monoclinic MnV₂O₆, gap: HSE06, wavelength: 589, thickness: 500 | r²SCAN+U with independent particles and HSE06's gap | electronic contribution to the relative permittivity at the independent-particle level 6.03
Hg₂GeSe₄ (I-4) | hybrid DFT (HSE06) | theoretical E_gap 1.26 eV; vs experiment: band gap 1.17 eV (powder, UV-vis diffuse reflectance)
NaAgTe (Pnma) | DFT (r2SCAN) | theoretical direct gap Eg^dir 0.92 eV
Rb3BAs2 (C2/c) | DFT (PBE) | mass per unit volume 3.22 g cm⁻³ | decomposition energy (negative if stable) -17 meV per atom | energy of cohesion 2.76 eV per atom; vs experiment: density 3.334 g/cm³ (monoclinic, single crystal, X-ray density)
SrLa2ON2 (Immm) | a learned potential, harmonic, on a structure that the potential relaxed and DFT didn't | lowest Γ-point optical phonon frequency from a machine-learned potential (negative if imaginary) 101 cm⁻¹ | MLIP highest zone-center phonon frequency without the non-analytical correction 416 cm⁻¹ | MLIP-predicted frequency of the softest cell-doubling mode (negative for an unstable mode) 51 cm⁻¹ | MLIP minimum phonon frequency ω_min (negative if imaginary, otherwise 0) 0 cm⁻¹ | maximum phonon frequency (machine-learning potential) 530 cm⁻¹ | ⟨ωph⟩ (ML potential) 223 cm⁻¹
TiCoB (Pnma) | DFT (r2SCAN) | total magnetic moment per atom 0.00 μ_B/atom
LaPt₃ (R-3m) | DFT (PBE) | formation energy per atom -0.94 eV per atom
NiRuP (F-43m) | DFT (r2SCAN) | mass per unit volume 8.29 g cm⁻³ | energy of cohesion 5.37 eV per atom | D(EF) 0.42 per eV per atom
LiHg (P6₃/mmc) | DFT (r2SCAN) | total magnetic moment per atom 0.00 μ_B/atom
Cu(OH)F (Cc) | r²SCAN+rVV10 | atomic volume 9.8 A^3/atom; vs experiment: Cu(OH)F (P21/c): volume 9.87 Å³/atom (diffraction)
Co₃Be₂Si (P-3m1) | DFT (r2SCAN) | theoretical E_gap 0.00 eV
MgRe4Si2 (P42/mnm) | DFT (PBEsol) | mass per unit volume 12.81 g cm⁻³ | D(EF) 0.28 per eV per atom
LiMg₂Si (Cmcm) | DFT (PBE) | formation energy per atom -0.08 eV per atom
CoFeN₂ (I-42d) | DFT (r2SCAN) | compression modulus 147 GPa
RbClO3 (R3m) | rev-vdW-DF2 | atomic volume 17.2 A^3/atom; vs experiment: volume 17.51 Å³/atom (diffraction)
YClF₂ (Cmcm) | DD-r²SCANH with spin-orbit coupling | theoretical E_gap 8.38 eV